DFT results

r²SCAN gives BaMg2N2 in P-3m1 (no spin) a V/N of 15.7 Å^3/atom.

r²SCAN predicts that cubic ZnS has a V/N of 19.6 Å^3/atom. Measurements on ZnS (F-43m) find a volume of 20.51 Å³/atom (diffraction).